crystal & space group & system & method & remark & result & expt. \\
\hline
MoSe2 & - & sheet, -3% biaxial strain in its plane & DFT-PBEsol & - & computed direct band gap 1.911 eV & - \\
Ti3Co3GeSi2 & P-6 & - & DFT-PBE & doubtful: it includes the strain energy of another functional's geometry & heat of formation -0.7 eV per atom & - \\
RhCo & R-3m & - & DFT-r2SCAN & doubtful: it includes the strain energy of another functional's geometry & heat of formation 0.0 eV per atom & - \\
RbVCl3 & P63/mmc & - & DFT-PBEsol & doubtful: the run may have ended in a false, metastable or unconverged electronic or spin state & maximum site-projected spin moment 2.141 μB & ordered moment = 2.31 μB (for V, neutron diffraction) \\
Ba2ZrSnO6 & P4/mmm & under biaxial strain of +1% in the (001) plane & DFT-PBEsol & doubtful & harmonic mean of the directional hole effective masses 1.129 m_0 & - \\
2H-ScCuO2 & - & under biaxial strain of -1.6% in the (0001) plane & DFT-HSE06 & doubtful: the step to a band edge, which was taken from another method's bands, may not hold here & computed direct band gap 3.840 eV & unstrained ScCuO2 (3-layer polytype, R-3m): optical gap = 3.88 eV (powder, UV-vis absorption spectra) \\
SnSi3Ge4 & P-4m2 & +1.6% uniaxial strain along [001], other dimensions held & DFT-r2SCAN & without LO-TO splitting & highest phonon wavenumber at q = 0 (without LO–TO splitting) 393 cm-1 & - \\
HfSiC2 & Cm & - & DFT-PBE & doubtful & conduction-band effective mass 0.74 m_0 & - \\
NbMn2Al & Fm-3m & without spin polarization & WC & - & average DOS within approximately ±0.4 eV of the Fermi level 1.337 states/eV per atom & - \\
ordered W0.25Mo0.75N & P-6m2 & - & DFT-PBE & - & elastic stiffness constant C33 730.9 GPa; elastic stiffness constant C44 215.3 GPa & - \\
ordered InP0.5As0.5 & Pmn21 & - & DFT-PBEsol & doubtful: the gap is so narrow that the bands may be crossed or inverted & computed VBM–CBM gap 0.1 eV & - \\
K2Zn3P2Br2 & Ima2 & shear strain of +1.5% between the [001] and [100] directions & DFT-PBE & - & harmonic mean of the directional hole effective masses 1.147 m_0; E(ε) − E(0) -0.002 meV/atom; shear stress τ -0.017 GPa & - \\
LaLu3S4 & Pm-3m & - & SevenNet-0 (machine-learned potential) & without LO-TO splitting & highest phonon wavenumber at q = 0 (without LO–TO splitting) 295 cm-1 & - \\
B2 ScRu & - & under biaxial strain of +2% in the (111) plane & DFT-PBEsol & - & average DOS within approximately ±0.2 eV of the Fermi level 0.925 states/eV per atom; mean magnitude of the group velocity on the Fermi surface 5.094 10⁵ m/s; E(ε) − E(0) 8.118 meV/atom; direction-averaged in-plane stress σip (positive for tension) 4.130 GPa & - \\
TiPdSi2 & Pmn21 & +3% strain applied along the [100] axis & DFT (LDA) & - & average DOS within approximately ±0.2 eV of the Fermi level 0.460 states/eV per atom & - \\
Al2B3N3P2 & Cm & pressure: 10 GPa & DFT-r2SCAN & - & computed VBM–CBM gap 0.9 eV & - \\
Ti3Ta3Al2C4 & P3m1 & - & DFT-PBEsol & - & average volume per atom 13 A^3/atom & - \\
W3Ti5Si6Ge2 & Pmm2 & - & DFT (LDA) & - & average DOS within approximately ±0.4 eV of the Fermi level 0.511 states/eV per atom & - \\
H2PtO2 & P-3m1 & on the lattice of H2NiO2 & rev-vdW-DF2 & without LO-TO splitting & highest phonon wavenumber at q = 0 (without LO–TO splitting) 3212 cm-1 & - \\
HfTa2O6 & I4/mmm & - & MACE-MPA-0 (machine-learned potential) & - & average volume per atom 11 A^3/atom & - \\
KMgYN2 & P-4m2 & pressure: 3 GPa & HSE06@PBE & - & computed VBM–CBM gap 2.3 eV & - \\
rock-salt CaO & Fm-3m & +3% biaxial strain in the (001) plane & PET-MAD-S 1.6 (machine-learned potential) & - & average volume per atom 14 A^3/atom & unstrained CaO (Fm-3m): volume = 13.91 Å³/atom (diffraction) \\
PtAl & R-3m & - & DFT-PBE & doubtful: it includes the strain energy of another functional's geometry & total energy with respect to the P213 structure 252.2 meV/atom & - \\
YFeO3 & R-3 & - & DFT-PBE & doubtful & conduction-band effective mass 2.08 m_0 & - \\
Pd2Pt2GeSi & P-6m2 & - & BLYP & - & average DOS within approximately ±0.2 eV of the Fermi level 0.556 states/eV per atom & - \\
InGa2P3 & Imm2 & - & DFT (LDA) & - & ρ 4.526 g cm⁻³; mean nearest-neighbor separation 2.363 Å; unit-cell parameter a 3.909 Å; lattice parameter b 11.74 Å; c lattice constant 5.551 Å; average distance from the P site to its 4 nearest neighbors 2.401 Å & - \\
Ta2NbVO10 & Pm & - & DFT-PBE & - & heat of formation -2.7 eV per atom & - \\
WVS3Te & P3m1 & - & DFT-PBEsol & doubtful: it includes the strain energy of another functional's geometry & heat of formation -0.7 eV per atom & - \\
NaFeO2 & C2/m & under biaxial strain of +2.4% in the (100) plane & AM05 & doubtful: the gap is so narrow that the bands may be crossed or inverted & computed VBM–CBM gap 0.1 eV & - \\
CaHBO3 & P21/c & under biaxial strain of +2% in the (001) plane & DFT-PBE & - & average volume per atom 11 A^3/atom & unstrained CaHBO3 (P21/c): volume = 10.61 Å³/atom (diffraction) \\
NbSiC2 & P3m1 & - & DFT-PBE & - & average DOS within approximately ±0.2 eV of the Fermi level 0.242 states/eV per atom & - \\
GeMgSeTe & P-6m2 & - & rev-vdW-DF2 & - & ρ 3.695 g cm⁻³; mean nearest-neighbor separation 2.662 Å; unit-cell parameter a 4.714 Å; c lattice constant 14.17 Å; average distance from the Mg site to its 3 nearest neighbors 2.722 Å & - \\